Computed values

Task: estimate the DFT-PBE result for the (10-10) surface of hcp Ni (P63/mmc) (17.2 Å film).
Answer: surface energy σ 1.94 J/m^2
In the lab, Ni (phase not stated) shows a mean surface energy of 1.81 J/m² (at melting point).

Q: What does HSE06@PBE give for a two-dimensional structure of HfZrS₄ (C2/m) (thickness 1 layer)?
A: The electron affinity χ is 4.82 eV.

Task: estimate the DFT-PBE result for FePd (11-20) (R-3m) (5.3 Å thick layer) (remark: doubtful: it includes the strain energy of another functional's geometry).
Answer: surface energy σ 1.79 J/m^2

Task: estimate the DFT-PBEsol result for Rb₂Pd₃Se₄ (Fddd).
Answer: theoretical electronic band gap 0.85 eV

Q: What does DFT-r2SCAN give for a neutral Hf monovacancy (VHf) (site 2 of 2) in Hf₃SnO₈ (Immm) (24-atom supercell)?
A: The highest spin magnetic moment among all atomic sites is 0.666 Bohr magnetons.

Q: What does DFT (LDA) give for InGa3SbP3 (R3m)?
A: The K_0 is 74 GPa.

Q: What does r²SCAN+D3(BJ)-ATM give for a neutral O monovacancy (VO) (next to 2 Ce and 2 Th) in Th₂CeO₆ (Immm) (36-atom supercell)?
A: The net magnetic moment of the simulation cell (spin only) is 2 Bohr magnetons and the highest spin magnetic moment among all atomic sites is 0.540 Bohr magnetons.

Task: estimate the vdW-DF result for a neutral Sr monovacancy (VSr) in Li₄Sr (P6₃/mmc) (supercell size: 30 atoms, chemical potential limit: Li-rich) (remark: doubtful: it includes the strain energy of another functional's geometry).
Answer: energy of formation 1.43 eV

Task: estimate the DFT-PBEsol result for a S-for-P substitution (SP) in BaIr₂P₂ (I4/mmm) (1 of 10 replaced).
Answer: lattice parameter along the a axis 3.941 Å, length of lattice vector c 12.54 Å, average nearest-neighbor distance at the 4-coordinate dopant site 2.470 Å and change in cell volume per atom -0.170 %

Task: estimate the PET-OMAD-S (machine-learned potential) result for InAs.
Answer: modulus of rigidity (Hill average) 26.31 GPa, E_Hill 67.93 GPa, elastic modulus C11 76.66 GPa, elastic modulus C12 43.00 GPa, elastic modulus C44 35.49 GPa and Poisson's ratio (Hill) 0.291
In the lab, it shows a shear modulus of 30.5 GPa (isotropic average), a Young's modulus of 76 GPa (polycrystal), a C11 of 83 GPa, a C12 of 45.26 GPa (zincblende, 298 K, n-type, ultrasound), a C44 of 39.59 GPa and a Poisson's ratio of 0.282 (isotropic average of measured elastic constants).

Q: What does DFT-r2SCAN give for the (001) surface of Ag2CO3 (P21/m) (14.8 Å film)?
A: The theoretical electronic band gap is 1.11 eV.
In experiments on bulk Ag2CO3 (monoclinic, P21/m), the band gap is 2.5 eV.

Q: What does r²SCAN+rVV10 give for PtCuAl4 (P4/mmm)?
A: The DOS within ~0.4 eV of E_F is 0.332 states/eV per atom.